DFT results

rev-vdW-DF2 gives VPt2Te6 [P-3m1] an E_form of -0.33 eV per atom.

When AuSn (P63/mmc) is measured, the formation enthalpy is -30.8 kJ/mol (solution calorimetry). LDA gives AuSn [P6/mmm] (remark: doubtful: it relaxed to a cell whose proportions differ from the given one's by over 8%) an E_form of 0.08 eV per atom.

r²SCAN-L gives BaAg2PbSi [I4mm] an E_form of -0.24 eV per atom.

PET-OMat-S (machine-learned potential) predicts that NbSn3Se8 [P-3m1] (remark: doubtful: it includes the strain energy of another functional's geometry) has an E_form of -0.42 eV per atom.

r2SCAN predicts that AuPd4Sb [R-3m] has an E_form of -0.10 eV per atom.

PBEsol predicts that Ti3NiRh2 [P4/mmm] has an E_form of -0.62 eV per atom.

In experiments on SiO2 (low quartz (α-quartz), P3121), the formation enthalpy is -910.9 kJ/mol (298 K). LDA gives beta-quartz silica (remark: doubtful: it includes the strain energy of another functional's geometry) an E_form of -3.15 eV per atom.

TM gives Hf2NiAl3 [R-3m] an E_form of -0.55 eV per atom.

PBEsol predicts that Cd2MgWO6 [P21/c] has an E_form of -1.92 eV per atom.

MACE-MPA-0 (machine-learned potential) predicts that Be2ZnHg5S8 [C2] has an E_form of -0.42 eV per atom.

r²SCAN-L predicts that Pb2Hg3Se2Te3 [C2/m] (remark: doubtful: it includes the strain energy of another functional's geometry) has an E_form of -0.22 eV per atom.

LAK gives Sc2CuC2 [C2/m] (remark: doubtful: it includes the strain energy of another functional's geometry) an E_form of -0.18 eV per atom.

SevenNet-l3i5 (machine-learned potential) predicts that Cu4Ca2SiGeS8 [Amm2] has an E_form of -0.80 eV per atom.

PBEsol predicts that Sc5Ag4Cd [P4/mmm] has an E_form of -0.31 eV per atom.

r2SCAN gives foordite (Nb2SnO6) an E_form of -2.64 eV per atom.

r2SCAN gives Zr4HfC4 [I4/m] an E_form of -0.99 eV per atom.

HSE06 gives BaPb6 [Cmcm] an E_form of -0.13 eV per atom.

r²SCAN+D3(BJ) predicts that Pt3PdS8 [R-3m] has an E_form of -0.45 eV per atom.

PET-OMAD-S (machine-learned potential) gives LiAuH2S2 [Pm] an E_form of -0.35 eV per atom.

SCAN+rVV10 gives TmMn2Sn2 [I4/mmm] (remark: doubtful: it includes the strain energy of another functional's geometry) an E_form of -0.23 eV per atom.

PBEsol gives MgTlAlTe4 [I-4] an E_form of -0.39 eV per atom.

SCAN predicts that In3SbAs2 [Imm2] (remark: doubtful: it includes the strain energy of another functional's geometry) has an E_form of -0.26 eV per atom.

optB88-vdW gives V3C [Cmcm] (remark: doubtful: it includes the strain energy of another functional's geometry) an E_form of -0.37 eV per atom.

r2SCAN gives Sc4RhNi2Ga [R-3m] an E_form of -0.67 eV per atom.